Simulation summary

[vdW-DF-cx] AuCu3Sn4 [P2/m, #10], uniaxially strained by +1.5% along [100]: cell volume per atom = 20.1 Å³ per atom
[PET-OMat-S (machine-learned potential)] rock-salt HgS: cell volume per atom = 21.7 Å³ per atom; vs observed: HgS (F-43m): volume 25.05 Å³/atom (diffraction)
[AM05] Pd2Ni5 [C2/m], spins ferromagnetic: cell volume per atom = 11.6 Å³ per atom
[PBE] TaVNb2O10 [P1, #1], -1.5% isotropic strain within the (010) plane: cell volume per atom = 13.6 Å³ per atom
[MACE-MPA-0 (machine-learned potential)] AuCuMg2Si2 [F222]: cell volume per atom = 16.8 Å³ per atom
[PET-MAD-S 1.6 (machine-learned potential)] SnSiO4 [Cmmm]: cell volume per atom = 9.9 Å³ per atom
[r2SCAN] AuSb2 [Fm-3m, #225]: cell volume per atom = 26.6 Å³ per atom; vs observed: volume 24.57 Å³/atom (diffraction)
[PBEsol] Fe5Co2Ni3 [P4/mmm, #123]: cell volume per atom = 10.8 Å³ per atom
[PBEsol] TaNbP2 [Imm2, #44]: cell volume per atom = 15.5 Å³ per atom
[SevenNet-l3i5 (machine-learned potential)] InGaAlSb3 [P3m1, #156]: cell volume per atom = 32.3 Å³ per atom
[AM05] Sn7Si [P3m1], +1.5% biaxial strain in the (0001) plane: cell volume per atom = 33.8 Å³ per atom
[PET-OMat-S+D3(BJ) (machine-learned potential)] wurtzite GaN [P63mc]: cell volume per atom = 11.5 Å³ per atom; vs observed: volume 11.52 Å³/atom (diffraction)
[r2SCAN] LaRhGe3 [I4mm], -1.2% biaxial strain in the (110) plane: cell volume per atom = 19.6 Å³ per atom
[PET-OMat-S (machine-learned potential)] Ga2AlP3 [P3m1, #156]: cell volume per atom = 20.9 Å³ per atom
[PBE] FeRu [P4/mmm], +0.5% uniaxial strain along [100] (remark: doubtful): cell volume per atom = 12.2 Å³ per atom
[PET-MAD-S 1.6 (machine-learned potential)] ZrTaWC3 [P-3m1, #164], uniaxially strained by -1.6% along [1-100]: cell volume per atom = 11.3 Å³ per atom
[PW91] Pb4GeSeTe4 [R3m, #160]: cell volume per atom = 33.0 Å³ per atom
[MACE-MPA-0 (machine-learned potential)] LiBiO3 [R-3c, #167]: cell volume per atom = 12.5 Å³ per atom
[MACE-MPA-0 (machine-learned potential)] NbTa [P4/mmm, #123]: cell volume per atom = 18.6 Å³ per atom
[PBE] TaNbN2 [P-6, #174]: cell volume per atom = 11.5 Å³ per atom
[AM05] B1 PbSe: cell volume per atom = 28.7 Å³ per atom; vs observed: volume 28.67 Å³/atom (298 K, diffraction)
[PBEsol] purple plague (AuAl2) [Fm-3m]: cell volume per atom = 18.0 Å³ per atom; vs observed: volume 18.00 Å³/atom (diffraction)
[PBEsol] Ge7Si5 [Cm, #8], -2.4% isotropic strain within the (001) plane: cell volume per atom = 21.0 Å³ per atom
[PBE] La2SnN2S2 [P-6m2, #187], external pressure of 2 GPa: cell volume per atom = 20.4 Å³ per atom